In<sub>2</sub>RuZr<sub>6</sub> (P-62m) by DFT-HSE06 -> average volume per atom 21.9 Å3/atom
Al<sub>2</sub>Rh (Fm-3m) by DFT-HSE06 -> average volume per atom 16.4 Å3/atom
Pt4S (P-421c), at 5 GPa by DFT-PBEsol -> average volume per atom 14.6 Å3/atom
Al<sub>2</sub>BiLaO<sub>6</sub> (P4/mmm) by AM05 -> average volume per atom 10.7 Å3/atom
B<sub>6</sub>Co<sub>2</sub>HfV (C2/m) by MACE-MPA-0 (machine-learned potential) -> average volume per atom 8.5 Å3/atom
AuGa<sub>4</sub>Zn<sub>5</sub> (R-3m) by DFT-PBEsol -> average volume per atom 15.8 Å3/atom
Al<sub>3</sub>Ga<sub>5</sub>Se<sub>5</sub>Te<sub>3</sub> (P3m1), under 2 GPa pressure by SevenNet-l3i5+D3(BJ) (machine-learned potential) -> average volume per atom 25.5 Å3/atom
F<sub>6</sub>ScW (Fm-3m) by PET-MAD-S 1.6 (machine-learned potential) -> average volume per atom 16.6 Å3/atom
LuO<sub>9</sub>Sc<sub>2</sub>Y<sub>3</sub> (P3m1) by DFT-r2SCAN -> average volume per atom 12.6 Å3/atom
HfNb<sub>2</sub>P (Cmcm), under 5 GPa pressure by DFT-PBEsol -> average volume per atom 16.6 Å3/atom
double perovskite La<sub>2</sub>NiO<sub>6</sub>Pt, antiferromagnetic order between adjacent (001) planes by DFT-PBEsol -> average volume per atom 12.2 Å3/atom
Nb8Fe (Fmmm), at 4 GPa by DFT-PBEsol -> average volume per atom 16.3 Å3/atom
Ag<sub>7</sub>Ga<sub>2</sub> (P-3m1), +1% strain applied along the [0001] axis by r2SCAN-L -> average volume per atom 17.6 Å3/atom
ordered Zr<sub>0.5</sub>Ti<sub>0.5</sub>Co (Fm-3m), (111) plane strained biaxially by -2.4% by PET-OMat-S (machine-learned potential) -> average volume per atom 14.6 Å3/atom
CuRuW<sub>2</sub> (P4/mmm) by DFT-PBEsol -> average volume per atom 14.0 Å3/atom
PtS<sub>8</sub>Ti<sub>3</sub> (R-3m), (0001) plane strained biaxially by +4.5% by HSE06+D3 -> average volume per atom 21.1 Å3/atom
AlMnO<sub>3</sub> (R-3) by SevenNet-0 (machine-learned potential) (remark: not the ground state) -> average volume per atom 9.8 Å3/atom
tetradymite-type Bi2Te2Se (R-3m), +1.5% uniaxial strain along [1-100] by r2SCAN+D3(BJ) -> average volume per atom 33.1 Å3/atom
MgPbS<sub>2</sub>Se<sub>2</sub>Zn<sub>2</sub> (Cm) by DFT-PBEsol -> average volume per atom 22.6 Å3/atom
Cl<sub>12</sub>NiTa<sub>2</sub> (P-1) by rVV10 -> average volume per atom 23.7 Å3/atom
CsK3S2 (P-4m2) by DFT-r2SCAN -> average volume per atom 37.0 Å3/atom
TiPdGe (P-62m), +2.4% uniaxial strain along [0001] by SevenNet-l3i5 (machine-learned potential) -> average volume per atom 15.9 Å3/atom; vs experimental value: unstrained TiPdGe (P-62m): volume 15.52 Å³/atom (293 K, diffraction)
BiSe<sub>2</sub> (Ibam) by DFT-PBEsol -> average volume per atom 27.5 Å3/atom
TaCsBr3 (P6_3/mmc, no. 194) by PET-MAD-S 1.6 (machine-learned potential) -> average volume per atom 31.3 Å3/atom
tetragonal SrHfO3 (I4/mcm), +0.75% uniaxial strain along [110] by PET-MAD-S 1.6 (machine-learned potential) -> average volume per atom 13.7 Å3/atom
BrF<sub>2</sub>I<sub>3</sub>Rb<sub>2</sub> (Pmm2) by DFT-HSE06 -> average volume per atom 35.3 Å3/atom
Cl<sub>6</sub>CrInSn (P3) by r2SCAN+rVV10 -> average volume per atom 24.7 Å3/atom
Se<sub>3</sub>TeTiZr (Cm), under 4.5 GPa pressure by rev-vdW-DF2 -> average volume per atom 22.3 Å3/atom
Ir<sub>7</sub>Sb (Fm-3m) by DFT-r2SCAN -> average volume per atom 14.8 Å3/atom
B2 RhAl (Pm-3m), +1.5% biaxial strain in the (001) plane by mBEEF -> average volume per atom 13.3 Å3/atom
Al<sub>2</sub>AuCuTe<sub>4</sub> (I-4), under 2 GPa pressure by DFT-r2SCAN -> average volume per atom 27.7 Å3/atom
As<sub>4</sub>In<sub>7</sub>PSb<sub>2</sub> (R3m), (10-10) plane strained biaxially by +1.5% by DFT-r2SCAN -> average volume per atom 30.5 Å3/atom